* CoCuAl2 in P4/mmm, at 2.5 GPa: SCAN net spin moment 0.15 Bohr magnetons per atom
* tetragonal ditantalum pentoxide (Ta2O5) in No. 139: DFT (PBE) lattice parameter a 5.274 angstrom, unit cell dimension c 9.593 angstrom, density ρ 5.500 g/cm^3, mean nearest-neighbor separation 1.915 angstrom, shortest O–X distance (X in the first shell) 1.893 angstrom, largest O–ligand distance in the first coordination shell 1.932 angstrom; vs expt.: Ta2O5 (rhombic): density = 8.2 g/cm³
* L12 MnNi3: DFT (PBEsol) lattice parameter a 3.505 angstrom, density ρ 8.912 g/cm^3, mean nearest-neighbor separation 2.478 angstrom, shortest Ni–X distance (X in the first shell) 2.478 angstrom, largest Ni–ligand distance in the first coordination shell 2.478 angstrom; vs expt.: a = 3.59 Å (L1_2)
* Sb3GaSe4Te2, two-dimensional structure, +1% biaxial strain in its plane: DFT (PBE) strain energy per atom 0.773 meV/atom, avg. in-plane σ2D (tension > 0) 0.419 N/m
* tungsten(IV) telluride (WTe2), two-dimensional structure, +0.75% biaxial strain in its plane: DFT-LDA ionization potential (IP) 4.83 eV
* monoclinic ordered CdSe0.875Te0.125 in No. 12: DFT (PBEsol) volume per atom 22.8 Å^3/atom
* tetragonal GeBiSbTe4 in No. 119: DFT (PBEsol) lattice parameter a 6.067 angstrom, unit cell dimension c 11.89 angstrom, density ρ 6.934 g/cm^3, mean nearest-neighbor separation 2.984 angstrom
* cubic ordered Hf0.25Zr0.75C in No. 221, +1% uniaxial strain along [111]: SevenNet-0 (machine-learned potential) strain energy per atom 1.290 meV/atom, axial stress under uniaxial loading (tensile positive) 3.194 GPa
* monoclinic NaCdBO3 in No. 15, on the lattice of NaMgBO3: HSE06@PBE calculated band gap 4.89 eV
* cubic CaCu3Sn4O12 in No. 204: DFT (PBE) net spin moment 0.15 Bohr magnetons per atom
* Cu2HfWO6 in R-3: PET-MAD-S 1.6 (machine-learned potential) modulus of rigidity (Hill average) 72.17 GPa, VRH-averaged elastic modulus E 194.7 GPa, elastic stiffness constant C11 335.4 GPa, elastic stiffness constant C12 185.8 GPa, elastic stiffness constant C13 167.3 GPa, elastic stiffness constant C33 251.5 GPa
* orthorhombic BaSrZr2O6 in No. 25, +1.5% biaxial strain in the (001) plane: HSEsol calculated minimum direct band gap 4.920 eV
* orthorhombic SnHgSeTe in No. 25, -3% uniaxial strain along [001]: MACE-MPA-0 (machine-learned potential) volume per atom 30.4 Å^3/atom
* VSSe, sheet, -0.5% biaxial strain in its plane: DFT (PBE) mean nearest-neighbor separation 2.410 angstrom, thickness between the outermost atoms 3.102 angstrom, shortest V–X distance (X in the first shell) 2.361 angstrom, largest V–ligand distance in the first coordination shell 2.509 angstrom
* trigonal ordered AlP0.5As0.5 in No. 156, +2% biaxial strain in the (0001) plane, other dimensions held: PBE+D3(BJ) calculated minimum direct band gap 2.064 eV
* monoclinic CuGaSSe in No. 9, +0.75% biaxial strain in the (001) plane: DFT (PBE) strain energy per atom 0.613 meV/atom, direction-averaged in-plane stress σip (positive for tension) 0.626 GPa
* 2H-zinc monoselenide: DFT (PBEsol) density ρ 5.345 g/cm^3, mean nearest-neighbor separation 2.441 angstrom, lattice parameter a 3.980 angstrom, unit cell dimension c 6.539 angstrom, ⟨dNN⟩ (Zn site, 4-fold coordination) 2.442 angstrom; vs expt.: density = 5.26 g/cm³ (wurtzite, 300 K), a = 3.98, c = 6.53 Å (wurtzite)
* trigonal ordered In0.5Al0.5N in No. 156, +0.5% uniaxial strain along [0001]: MS2 calculated minimum direct band gap 0.989 eV; vs expt.: In0.5Al0.5N (alloy, wurtzite, P63mc): optical gap = 2.56 eV (film, sputtered on sapphire, degenerate n-type 10^20-10^21 cm-3, Burstein-Moss shifted)
* Sc2InHf2N5 in R-3m: DFT (PBE) lattice parameter a 3.236 angstrom, unit cell dimension c 43.41 angstrom, density ρ 7.992 g/cm^3, mean nearest-neighbor separation 2.270 angstrom, shortest Sc–X distance (X in the first shell) 2.269 angstrom, largest Sc–ligand distance in the first coordination shell 2.275 angstrom
* orthorhombic ordered CdSe0.5Te0.5 in No. 21, C222 order: DFT (PBEsol) volume per atom 31.1 Å^3/atom
* hexagonal ScMg2Se3F in No. 187: GW (G0W0@PBE) calculated minimum direct band gap 3.151 eV
* cubic dibarium silicide (Ba2Si) in No. 225, +1.5% biaxial strain in the (001) plane: DFT (PBEsol) strain energy per atom 2.596 meV/atom, direction-averaged in-plane stress σip (positive for tension) 0.779 GPa
* orthorhombic Sc3V3Bi2 in No. 38, at 0.5 GPa: DFT (PBE) (remark: doubtful) largest Sc–ligand distance in the first coordination shell 3.234 angstrom, dilatation ΔV/V -0.655 %
* tetragonal CaCdPF in No. 129: rVV10 B0 59 GPa
* tetragonal Th2SbN2 in No. 139, -2% biaxial strain in the (001) plane: r2SCAN meta-GGA density of electronic states g(E) within roughly 0.2 eV on either side of the Fermi level 0.173 states/eV per atom, strain energy per atom 11.48 meV/atom, direction-averaged in-plane stress σip (positive for tension) -4.114 GPa
* monoclinic HfVSiGe in No. 8: DFT-LDA (remark: doubtful: it includes the strain energy of another functional's geometry) formation energy from the elements -0.33 eV/atom
* trigonal CdZnSSe in No. 156, +1.5% biaxial strain in the (0001) plane, other dimensions held: r2SCAN meta-GGA calculated band gap 1.26 eV; vs expt.: Cd0.5Zn0.5S0.5Se0.5 (wurtzite, P63mc): band gap = 2.45 eV (film, 300 K, optical transmission)
* monoclinic RuCo3Si8 in No. 12, at 20 GPa: DFT-LDA density of electronic states g(E) within roughly 0.4 eV on either side of the Fermi level 0.370 states/eV per atom
* monoclinic Zr2Sn2S5Se3 in No. 6: rev-vdW-DF2 formation energy from the elements -0.95 eV/atom
* MnSe in P63/mmc: DFT (PBEsol) volume per atom 17.7 Å^3/atom; vs expt.: MnSe (P63mc): volume = 24.70 Å³/atom (diffraction)
* Li2SrTa2O7 in I4/mmm: DFT (PBE) lattice parameter a 3.974 angstrom, unit cell dimension c 18.50 angstrom, density ρ 6.539 g/cm^3, mean nearest-neighbor separation 2.049 angstrom, shortest Li–X distance (X in the first shell) 2.082 angstrom, largest Li–ligand distance in the first coordination shell 2.082 angstrom; vs expt.: a = 3.95, c = 18.2 Å (diffraction)
* tetragonal ordered Al0.75In0.25 in No. 139: DFT (PBE) calculated band gap 0.00 eV